According to r2SCAN+D4, NbCl2F2 in Immm has a heat of formation of -2.5 eV atom⁻¹. According to HSE06 hybrid DFT, orthorhombic AuLiTe in Cmcm, #63 (remark: without LO-TO splitting) has a highest phonon wavenumber at q = 0 (without LO–TO splitting) of 313 cm⁻¹. At the anisotropic Eliashberg theory in PBEsol level, MoSi2-type PdZr2 shows a superconducting transition temperature from anisotropic Eliashberg theory of 0.4 K. According to r2SCAN meta-GGA, rhombohedral Ti2MgCaN4 in R-3m, #166 (remark: without LO-TO splitting) has a highest phonon wavenumber at q = 0 (without LO–TO splitting) of 697 cm⁻¹. According to HSE06 hybrid DFT, triclinic YP12I3 in P-1, #2 has a calculated band gap of 1.1 eV. According to linear response in PBEsol, cubic TlAu4Sr in F-43m, #216 has a λ_e-ph of 1.02. According to r2SCAN+rVV10, rhombohedral Rb3P2F12I in R-3c, #167 has a magnetic moment per atom of 0.0 μB/atom. According to r2SCAN meta-GGA, chalcopyrite CuBSe2 has a heat of formation of -0.2 eV atom⁻¹. According to r2SCAN meta-GGA, Zr2CS in R-3m has a cell volume per atom of 16 Å³ per atom. When Zr2CS (P63/mmc) is measured, the volume is 15.12 Å³/atom (diffraction). According to r2SCAN meta-GGA, orthorhombic AlLuSi in Cmcm, #63 has a D_calc of 6.94 g cm⁻³, a formation energy with respect to competing phases of -7 meV atom⁻¹, a cohesive energy (E_coh) of 4.82 eV atom⁻¹ and a density of states at the Fermi energy of 0.26 per eV per atom. According to r2SCAN meta-GGA, tetragonal Li2RbF3 in I4/mmm, #139 has a D_calc of 3.57 g cm⁻³, a formation energy with respect to competing phases of 17 meV atom⁻¹ and a cohesive energy (E_coh) of 4.14 eV atom⁻¹. According to r2SCAN meta-GGA, tetragonal IrLaC in P42/mmc, #131 has a magnetic moment per atom of 0.0 μB/atom. At the r2SCAN meta-GGA level, orthorhombic MgCaGe in Pnma, #62 shows a r2SCAN electronic dielectric constant of 15.85. At the r2SCAN meta-GGA level, NaGeP in P63mc shows a magnetic moment per atom of 0.0 μB/atom. According to r2SCAN meta-GGA, monoclinic Ag2Mg7Na5Sb7 in Pm, #6 has a heat of formation of -0.5 eV atom⁻¹. According to r2SCAN+rVV10, AlI2Br in Cmc21 has a heat of formation of -0.9 eV atom⁻¹. At the a calculation of effective masses (r2SCAN on HSE06's structure, without spin-orbit coupling) level, monoclinic Al2GeSiS2 in P21/m, #11 shows an average hole effective mass of 0.35 mₑ, an electron density-of-states effective mass of 1.42 mₑ, a m*_e along the lightest axis of 0.52 mₑ, a largest principal value of the conduction-band effective mass tensor of 1.41 mₑ, a CB to CB+1 separation ΔE at the CBM k-point of 0.00 eV and a hole DOS mass of 0.99 mₑ. At the DFT (PBEsol) level, Au4TlPbSb2 in Pm shows a heat of formation of 0.0 eV atom⁻¹. At the r2SCAN+rVV10 level, tetragonal HfRb4S4 in I-42m, #121 shows a cell volume per atom of 43 Å³ per atom. At the r2SCAN meta-GGA level, orthorhombic CrSeCl in Pmmn, #59 shows a cell volume per atom of 23 Å³ per atom. At the DD-r2SCANH with spin-orbit coupling level, tetragonal AgLi5As2 in P-4m2, #115 shows a calculated band gap of 1.7 eV. According to AMSET (r2SCAN's bands fitted to HSE06's, with spin-orbit coupling), hexagonal ScNaS2 in P63/mmc, #194 (temperature: 300, bands: hse06, carriers: holes, doping: 19) has a relative contribution of polar optical phonons to hole scattering in the pure crystal at 300 K of 94 %, an intrinsic hole–polar-phonon scattering rate at 300 K of 79.3 per ps, a p-type conductivity at p = 10¹⁹ cm⁻³ and 300 K (AMSET) of 56 S/cm and a Seebeck coefficient calculated with AMSET at 300 K and a hole concentration of 10¹⁹ cm⁻³ of 288 uV/K. At the r2SCAN+rVV10, from the Fermi surface level, orthorhombic Ca3Ge3H2 in Cmcm, #63 shows an average unscreened plasma frequency of 3.11 eV. At the r2SCAN, static, by perturbation theory level, Ga3(AsO4)(PO4)2 in I-4 shows a powder-averaged static SHG coefficient of 1.23 pm/V and a maximum static SHG coefficient for parallel polarizations of 1.68 pm/V. According to r2SCAN meta-GGA, M'-YTaO4 in P2/c has a maximum phonon frequency ω_max at the Gamma point (no NAC) of 815 cm⁻¹, a position of the strongest Raman peak between 700 and 1400 cm⁻¹ of 815 cm⁻¹, a scattering efficiency S of the strongest band at Raman shifts from 700 to 1400 cm⁻¹ of 201.3 10⁻⁹ per cm and steradian, a total Raman dS/dΩ (non-LO modes, 700–1400 cm⁻¹) of 201.3 10⁻⁹ per cm and steradian and an area of the most intense Raman band in the 700–1400 cm⁻¹ range as a percentage of the full-spectrum area of 28 %. Experimentally, it has a highest zone-centre phonon of 818 cm⁻¹ (M' (modified monoclinic), powder, Raman-active modes only, Raman spectroscopy). At the r2SCAN meta-GGA level, monoclinic MoAlNaO5 in Cc, #9 shows a calculated band gap of 2.9 eV. According to r2SCAN+rVV10, tetragonal GaNaI4 in I-4, #82 has a cell volume per atom of 43 Å³ per atom. At the r2SCAN+rVV10 level, tetragonal Li2KF3 in I4/mmm, #139 shows a magnetic moment per atom of 0.0 μB/atom. According to an optimally tuned hybrid with spin-orbit coupling, Sr3SnS4 in R3m has a calculated band gap of 1.7 eV. According to r2SCAN with the coupling to phonons, ErNb3C4 in R-3m has an electronic specific heat coefficient γ calculated with r2SCAN of 14.58 mJ/(mol K²). According to r2SCAN meta-GGA, hexagonal AlSc3Li3Ge2 in P-62m, #189 has a cell volume per atom of 18 Å³ per atom. According to r2SCAN+rVV10, PbZnTe2 in P3m1 has a heat of formation of -0.5 eV atom⁻¹.